Compound  Space group  Case  Method  Remark  Result  expt.
Ir$_{2}$PdMg$_{3}$  Cmmm, orthorhombic  -  PBEsol  -  Debye temperature (elastic) 338.1 K  -
VB (vanadium monoboride)  Cmcm, orthorhombic  using the TiB cell parameters  revTPSS  -  theoretical band-gap energy 0.00 eV  unstrained VB (Cmcm): band gap = 0 eV (metallic, no gap)
CoGaSn  F$\bar{4}$3m, cubic  -  r2SCAN  -  density ρ 8.087 g/cc; average distance from each atom to its closest neighbor 2.546 angstrom; unit-cell edge length a 5.879 angstrom; average nearest-neighbor distance at the 8-coordinate Co site 2.546 angstrom  -
Au2Ag3  Immm  -  HSE06  -  V/N 17.6 Å³ per atom  -
Zr$_{2}$WSi$_{6}$  C222, orthorhombic  -  r2SCAN  -  density ρ 6.426 g/cc; average distance from each atom to its closest neighbor 2.582 angstrom; unit-cell edge length a 4.851 angstrom; cell length b 8.513 angstrom; unit cell dimension c 6.692 angstrom; average nearest-neighbor distance at the 10-coordinate W site 2.733 angstrom  -
La2CP3  Imm2  on the lattice of La2B3C  AM05  -  density of states within about 0.2 eV of the Fermi energy 0.407 states/eV per atom  -
B$_{5}$P$_{3}$Sb$_{2}$  R3m, rhombohedral  +3% (0001) biaxial strain, out-of-plane dimension fixed  r2SCAN  -  average distance from each atom to its closest neighbor 2.049 angstrom; shortest Sb nearest-neighbour distance 2.196 angstrom; maximum distance from Sb to its first-shell neighbors 2.305 angstrom  -
Al$_{3}$NP$_{2}$  C222, orthorhombic  -  PBEsol  -  theoretical band-gap energy 0.00 eV  -
NaLiClI  Cc, monoclinic  -  r2SCAN+D3(BJ)  -  mean clamped-ion dielectric constant 2.590; mean long-wavelength refractive index 1.609  -
Co7Ag  Fm-3m  on the lattice of Co7Cu  PBEsol  without LO-TO splitting  highest-frequency Γ mode without LO–TO splitting 353 1/cm  -
CaMgSeS  Amm2, orthorhombic  uniaxial strain ε = -3.6% along [010]  r2SCAN  without LO-TO splitting  highest-frequency Γ mode without LO–TO splitting 362 1/cm  -
Mg$_{3}$ZrCu$_{4}$  Im$\bar{3}$m, cubic  -  PBEsol  -  ν$_{H}$ 0.334; longitudinal sound velocity v$_{l}$ (polycrystalline) 4.904 km s⁻¹; polycrystalline shear wave velocity 2.449 km s⁻¹; Debye temperature (elastic) 326.8 K  -
WMnFeAl  F-43m  +2% biaxial strain in the (001) plane  optB88-vdW  -  density of states within about 0.2 eV of the Fermi energy 0.230 states/eV per atom; average v$_{F}$ 2.094 10⁵ m/s; E(ε) − E(0) 14.15 meV atom⁻¹; average in-plane stress (σ$_{xx}$ + σ$_{yy}$)/2 (tensile > 0) 8.848 GPa  -
CsRb$_{2}$MgCl$_{5}$  Immm, orthorhombic  -  PBEsol  -  modulus of rigidity (Hill average) 9.57 GPa; Hill Young's modulus E$_{H}$ 24.74 GPa; ν$_{H}$ 0.293; longitudinal sound velocity v$_{l}$ (polycrystalline) 3.288 km s⁻¹; polycrystalline shear wave velocity 1.780 km s⁻¹  -
Na$_{3}$Tl$_{2}$Br$_{5}$  C2/m, monoclinic  -  HSEsol  -  V/N 30.3 Å³ per atom  -
TiAu$_{4}$Al$_{3}$  P4/mmm, tetragonal  -  PET-OMat-S (machine-learned potential)  -  elastic constant C$_{44}$ 35.01 GPa; ν$_{H}$ 0.411; longitudinal sound velocity v$_{l}$ (polycrystalline) 3.665 km s⁻¹; polycrystalline shear wave velocity 1.427 km s⁻¹; Debye temperature (elastic) 188.6 K  -
ZrCu$_{2}$Ni$_{2}$Ga  Imm2, orthorhombic  +1% (001) biaxial strain, out-of-plane dimension fixed  r2SCAN  without LO-TO splitting  highest-frequency Γ mode without LO–TO splitting 352 1/cm  -
MgCuO2  Cmme  -1.5% uniaxial strain along [010]  r2SCAN  -  lowest q = 0 optical phonon frequency ν$_{opt}$ (minus sign if imaginary) 143.0 1/cm  -
TlPF$_{6}$ (thallium(I) hexafluorophosphate)  R$\bar{3}$m, rhombohedral  -  PBEsol  -  V/N 15.1 Å³ per atom  TlPF6 (Pa-3): volume = 15.64 Å³/atom (diffraction)
Sc$_{3}$InY$_{2}$N$_{6}$  Pmmm, orthorhombic  -  r2SCAN  -  CBM effective mass 0.31 mₑ  -
MgZn$_{4}$Se$_{2}$Te$_{3}$  R3m, rhombohedral  -  HSE06  -  V/N 27.5 Å³ per atom  -
Mg2Cu3Sb  R-3m  -  r2SCAN  -  density of states within about 0.2 eV of the Fermi energy 0.255 states/eV per atom  -
LiAgCdSiSe3Te  P1  -  PBEsol  -  CBM effective mass 0.15 mₑ  -
W2VSe4Te2  P3m1  -  HSE12  -  largest atomic spin magnetic moment 1.448 μB  -